{"formula": "(110)-oriented tetragonal Al3AuRu2 surface", "sg": "P4/mmm, no. 123", "case": "8.7 Å film", "xc": "r2SCAN+SOC", "E_vac − EF [eV]": 4.82}
{"formula": "NbAu2", "sg": "P6/mmm", "case": "Ni substituting for Nb, 1 in 9", "xc": "GGA-PBEsol", "remark": "doubtful", "substitution energy E_sub [eV]": 1.79}
{"formula": "monoclinic Hf2S8VZr", "sg": "P2/m, no. 10", "case": "N_S center (next to 2 Hf and 1 V), 1 in 16", "xc": "vdW-DF-cx", "density of states within about 0.4 eV of the Fermi energy [states/eV per atom]": 0.199, "degree of spin polarisation around EF [%]": 64.12, "net μ_spin per cell [μB]": 0.959, "largest on-site spin moment [μB]": 1.006}
{"formula": "hexagonal Al2CGa", "sg": "P63/mmc, no. 194", "xc": "GGA-PBEsol", "E_f [eV atom⁻¹]": -0.04}
{"formula": "Ge2Si3", "sg": "C2/c", "case": "(001) surface, 9.3 Å film, hydrogen-capped", "xc": "TM", "remark": "doubtful: it includes the strain energy of another functional's geometry", "surface energy γ relative to the bulk crystal and gas-phase H2 [J m⁻²]": 0.286}
{"formula": "tetragonal GaMoTa2", "sg": "P4/mmm, no. 123", "xc": "WC", "density of states within about 0.4 eV of the Fermi energy [states/eV per atom]": 0.600}
{"formula": "tetragonal AgIr2Mg3", "sg": "P4/mmm, no. 123", "xc": "PET-OMat-S (machine-learned potential)", "bulk modulus K [GPa]": 102}
{"formula": "rhombohedral ordered Sn1.5GeSi0.5N4", "sg": "R3m, no. 160", "case": "C_N center (site 1 of 4), 1 in 32", "xc": "r2SCAN+D3(BJ)", "net μ_spin per cell [μB]": 1, "largest on-site spin moment [μB]": 0.305}
{"formula": "(10-10)-oriented hexagonal MgRh2 surface", "sg": "P63/mmc, no. 194", "case": "8.8 Å film", "xc": "HSE", "remark": "doubtful: it includes the strain energy of another functional's geometry", "E_surf [J m⁻²]": 1.65}
{"formula": "hexagonal MnN2W", "sg": "P63/mmc, no. 194", "case": "Cr_W center, 1 in 8", "xc": "optPBE-vdW", "density of states within about 0.4 eV of the Fermi energy [states/eV per atom]": 0.463, "degree of spin polarisation around EF [%]": -4.94, "largest on-site spin moment [μB]": 2.250}
{"formula": "Zr4NiSn", "sg": "P4/mcc", "case": "Pb substituting for Sn, 1 in 4", "xc": "MACE-MPA-0 (machine-learned potential)", "substitution energy E_sub [eV]": 0.95}
{"formula": "inverse Heusler CoFe2Ge", "case": "Ni_Fe center (next to 4 Co and 4 Fe), 1 in 16", "xc": "r²SCAN", "substitution energy E_sub [eV]": 0.37}
{"formula": "AlB2-type B2Ti", "case": "Sn_Ti center, 1 in 8", "xc": "WC", "density of states within about 0.4 eV of the Fermi energy [states/eV per atom]": 0.187}
{"formula": "Na3Sr3AsSb2", "sg": "P-62m", "xc": "r²SCAN", "E_f [eV atom⁻¹]": -1.04}
{"formula": "RuTlF6", "sg": "R-3m", "case": "(11-20) surface, 11.6 Å film", "xc": "HISS", "ionization potential [eV]": 10.10}
{"formula": "(001)-oriented tetragonal MoO6Sc2 surface", "sg": "P42/mnm, no. 136", "case": "13.9 Å film", "xc": "HSE", "calculated minimum direct band gap [eV]": 3.108}
{"formula": "(10-10)-oriented hexagonal Cu5In surface", "sg": "P-62m, no. 189", "case": "7.9 Å film", "xc": "DFT-LDA", "remark": "doubtful: it includes the strain energy of another functional's geometry", "E_surf [J m⁻²]": 2.16}
{"formula": "orthorhombic ordered Sc0.75In0.25N", "sg": "Cmmm, no. 65", "case": "v_N^{×} center (site 1 of 4), 32-atom cell", "xc": "r²SCAN", "mean radial displacement of the defect's first coordination shell (positive outward) [Å]": 0.052, "largest atomic shift in the host crystal [Å]": 0.142}
{"formula": "orthorhombic AuNb", "sg": "Cmme, no. 67", "case": "Mo_Nb center, 1 in 16", "xc": "HSE", "substitution energy E_sub [eV]": 0.51}
{"formula": "(110)-oriented tetragonal AlFe5Ti4 surface", "sg": "P4/mmm, no. 123", "case": "6.2 Å film", "xc": "GGA-PBEsol", "E_vac − EF [eV]": 4.64}
{"formula": "Cs2Ca2H2Cl3F", "sg": "Fmmm", "xc": "HSE", "density [g cm⁻³]": 3.047, "average nearest-neighbour interatomic distance [Å]": 2.665, "lattice constant a [Å]": 9.226, "lattice parameter b [Å]": 10.11, "lattice parameter c [Å]": 11.06, "average nearest-neighbor distance around F (CN = 2) [Å]": 2.277}
{"formula": "(010)-oriented orthorhombic ordered Hg0.5Zn0.5S surface", "sg": "Pmc21, no. 26", "case": "6.9 Å film", "xc": "TASK", "ionization potential [eV]": 5.94}
{"formula": "TiPtTe4", "sg": "P-3m1", "case": "Sb substituting for Te (next to 3 Ti), 1 in 16", "xc": "BEEF-vdW", "remark": "doubtful", "density of states within about 0.4 eV of the Fermi energy [states/eV per atom]": 0.444}
{"formula": "(001)-oriented monoclinic Br4HgPb2 surface", "sg": "C2/m, no. 12", "case": "7.2 Å film", "xc": "GGA-PBEsol", "ionization potential [eV]": 6.17}
{"formula": "trigonal Pt3Se7TeZr", "sg": "P3m1, no. 156", "case": "Br_Se center (site 7 of 7), 1 in 21", "xc": "PET-MAD-S 1.6 (machine-learned potential)", "remark": "doubtful: it includes the strain energy of another functional's geometry", "substitution energy E_sub [eV]": 0.43}
{"formula": "rhombohedral SSeSn", "sg": "R3m, no. 160", "case": "v_Se^{×} center (site 1 of 2), 24-atom cell", "xc": "r²SCAN", "mean radial displacement of the defect's first coordination shell (positive outward) [Å]": 0.052, "largest atomic shift in the host crystal [Å]": 0.519}
{"formula": "(101)-oriented tetragonal AuIr2Si2 surface", "sg": "I4/mmm, no. 139", "case": "10.4 Å film", "xc": "r²SCAN", "calculated energy band gap [eV]": 0.00}
{"formula": "(111)-oriented cubic Br6Cs2Ge surface", "sg": "Fm-3m, no. 225", "case": "12.3 Å film", "xc": "BLYP+D3(BJ)", "conduction band minimum below the vacuum level [eV]": 4.46}
{"formula": "rhombohedral ordered Ga0.375Al0.625P0.875As0.125", "sg": "R3m, no. 160", "xc": "HSE", "calculated largest gap near EF [eV]": 2.115, "calculated E_gap (HOMO-LUMO) [eV]": 2.115}
{"formula": "tetragonal ordered PbS0.25Se0.5Te0.25", "sg": "P4/mmm, no. 123", "xc": "SevenNet-0 (machine-learned potential)", "E_f [eV atom⁻¹]": -0.51}
{"formula": "YNiAu", "sg": "P21/c", "case": "(001) surface, 10.3 Å film", "xc": "MACE-MPA-0 (machine-learned potential)", "E_surf [J m⁻²]": 1.22}
{"formula": "Fe2B", "sg": "I4/mcm", "xc": "GGA-PBEsol", "density of states within about 0.4 eV of the Fermi energy [states/eV per atom]": 0.876, "degree of spin polarisation around EF [%]": -4.44, "largest on-site spin moment [μB]": 1.691, "experiment": "ordered moment = 1.9 μB (tetragonal CuAl2-type, for Fe)"}